First-principles data

r2SCAN+U+rVV10 predicts that the (11-1) facet of strontium nickelate (space group C2/m) (NM calculation) has a surface energy γ of 1.13 J/m2.
r2SCAN, for the best-conducting or the mean polarisation predicts that CdIn (space group R-3m) has a lowest plasmon energy (best-conducting or mean polarization) of 9.45 eV.
r2SCAN+rVV10 gives U8NbMo2Tc (space group Pmmm) a volume of 17.9 Å3/atom.
HSE06+D3 predicts that Ga2TeSe2 (space group Pmmn) has a volume of 26.1 Å3/atom. Experimentally, Ga2TeSe2 (I41md) has a volume of 28.26 Å³/atom (diffraction).